Task: estimate the PET-OMAD-S (machine-learned potential) result for Cd₂Hg₂SSe₃ (space group P3m1, #156).
Answer: B_0 52 GPa

Task: estimate the PBEsol result for Al₂TiN₃ (space group Cmmm, #65).
Answer: B_0 270 GPa

Q: What does PBEsol give for FeSn₂TaO₈ (space group Immm, #71) (remark: not the ground state)?
A: The B_0 is 198 GPa.

Task: estimate the SevenNet-l3i5 (machine-learned potential) result for PdPb₃P₄ (space group I4̄2m, #121).
Answer: B_0 80 GPa

Q: What does MACE-MPA-0 (machine-learned potential) give for K₅PtCuO₂ (space group P4/mmm, #123)?
A: The B_0 is 19 GPa.

Q: What does r2SCAN give for La₆Co₂Pt (space group P3̄1m, #162) (same cell size and shape as La₆Co₂Ni)?
A: The B_0 is 24 GPa.

Q: What does PBEsol give for Sr₂ZrRuO₆ (space group Fm3̄m, #225)?
A: The B_0 is 181 GPa.

Task: estimate the r2SCAN result for Hf₄MoN₄ (space group I4/m, #87).
Answer: B_0 257 GPa

Q: What does HSE06 give for PuSi₃ (space group Pm3̄m, #221) (remark: not the ground state; doubtful)?
A: The B_0 is 97 GPa.

Measurements on MgB2 (P6/mmm) find a bulk modulus of 155 GPa (hexagonal MgB2 (AlB2 type), powder, 300 K, synchrotron x-ray diffraction in diamond anvil cell).
Task: estimate the MACE-MPA-0 (machine-learned potential) result for hexagonal magnesium diboride.
Answer: B_0 160 GPa

Q: What does MACE-MPA-0 (machine-learned potential) give for Ag₃Cu (space group Pmmn, #59)?
A: The B_0 is 91 GPa.

Task: estimate the r2SCAN result for Ti₃Co₄Pt (space group R3̄m, #166).
Answer: B_0 216 GPa

Task: estimate the Stillinger-Weber (force field) result for Cd₃Zn₂Se₂Te₃ (space group Imm2, #44).
Answer: B_0 50 GPa

Task: estimate the r2SCAN result for Ta₆Pd₇ (space group R3̄m, #166) (same cell size and shape as Ta₆Ni₇).
Answer: B_0 474 GPa

Q: What does LDA give for GaAl₃P₃As (space group R3m, #160) (same cell size and shape as GaAl₃P₃Sb)?
A: The B_0 is 65 GPa.

Task: estimate the r2SCAN result for Rb₂LiAuH₆ (space group I4/mmm, #139).
Answer: B_0 15 GPa

Task: estimate the MACE-MPA-0 (machine-learned potential) result for Fe₅Co₂Pt (space group I4̄m2, #119).
Answer: B_0 198 GPa

Q: What does r2SCAN give for CsRbSrH₄ (space group Cmcm, #63)?
A: The B_0 is 16 GPa.

Task: estimate the r2SCAN result for YNiAlGa (space group Cmc2₁, #36).
Answer: B_0 98 GPa

Task: estimate the r2SCAN result for HfAu₄Ag (space group C2/m, #12) (remark: doubtful: it relaxed to a cell whose proportions differ from the given one's by over 8%).
Answer: B_0 134 GPa

Task: estimate the PBEsol result for Pb₂CdSnS₄ (space group R3̄m, #166).
Answer: B_0 66 GPa

Q: What does HSE06 give for Zr₆RuCd₂ (space group P6̄2m, #189)?
A: The B_0 is 97 GPa.

Task: estimate the BEEF-vdW result for ScTi₂InN (space group P4/mmm, #123).
Answer: B_0 133 GPa

Q: What does PET-MAD-S 1.6 (machine-learned potential) give for Y₄HfN₅ (space group I4/m, #87)?
A: The B_0 is 166 GPa.

Q: What does PET-OMat-S (machine-learned potential) give for VCu₃ (space group Fm3̄m, #225)?
A: The B_0 is 158 GPa.

Q: What does PET-OMat-S (machine-learned potential) give for ZrPd₄Au₄ (space group I4/mmm, #139)?
A: The B_0 is 147 GPa.

Q: What does PET-OMat-S (machine-learned potential) give for CaPt₄In₂Sn (space group R3̄m, #166) (remark: doubtful: it relaxed to a cell whose proportions differ from the given one's by over 8%)?
A: The B_0 is 79 GPa.

Q: What does MACE-MPA-0 (machine-learned potential) give for Ta₅Mn₄Rh (space group P4/mmm, #123)?
A: The B_0 is 232 GPa.

Q: What does r2SCAN give for CsPbSb (space group P6₃mc, #186)?
A: The B_0 is 20 GPa.

Task: estimate the rVV10 result for PdSe (palladium(II) selenide) (space group R3̄m, #166) (same cell size and shape as PtSe).
Answer: B_0 55 GPa

Task: estimate the vdW-DF-cx result for PoPBr (space group P3m1, #156).
Answer: B_0 48 GPa

Q: What does rev-vdW-DF2 give for TeAsCl (space group P3m1, #156)?
A: The B_0 is 32 GPa.